| compound | symmetry | system | functional | remark | result | measured |
|---|---|---|---|---|---|---|
| Ti<sub>3</sub>Rh<sub>4</sub>Ni | P4/mmm, tetragonal | - | LDA | - | calculated bandgap energy 0.0 eV | - |
| HfTi<sub>2</sub>Cr<sub>2</sub>N<sub>5</sub> | R3m, rhombohedral | Mo dopant on a Ti site (site 1 of 2), 1 of 8 replaced | HSE06 | - | net spin magnetisation per cell 20.55 Bohr magnetons; maximum atom-resolved spin moment 2.525 Bohr magnetons | - |
| Na<sub>3</sub>Ca<sub>2</sub>TaO<sub>6</sub> | Fddd, orthorhombic | - | PET-MAD-S 1.6 (machine-learned potential) | - | average volume per atom 13 Å³/atom | volume = 12.81 Å³/atom (298 K, diffraction) |
| Sr<sub>2</sub>SnO<sub>4</sub> (strontium orthostannate) | P4<sub>2</sub>/ncm, tetragonal | Ru dopant on a Sn site, 1 of 4 replaced | DD-r2SCANH | - | calculated occupied-unoccupied gap 3.503 eV; net spin magnetisation per cell 2 Bohr magnetons; maximum atom-resolved spin moment 1.356 Bohr magnetons | - |
| La<sub>3</sub>Ag<sub>4</sub>Sn<sub>2</sub>Ge<sub>2</sub> | C2/m, monoclinic | - | PBEsol | doubtful: it relaxed to a cell whose proportions differ from the given one's by over 8% | heat of formation -0.6 eV atom⁻¹ | - |
| Hf<sub>4</sub>RhCu | P4/mmm, tetragonal | - | BEEF-vdW | - | electronic DOS in a window of about ±0.2 eV centered on the Fermi energy 0.598 states/eV per atom | - |
| Hf2AlGa5 | Cmmm | - | PBEsol | - | heat of formation -0.4 eV atom⁻¹ | - |
| Zr<sub>3</sub>SiC | Cmcm, orthorhombic | - | r2SCAN | - | electronic DOS in a window of about ±0.4 eV centered on the Fermi energy 0.575 states/eV per atom | - |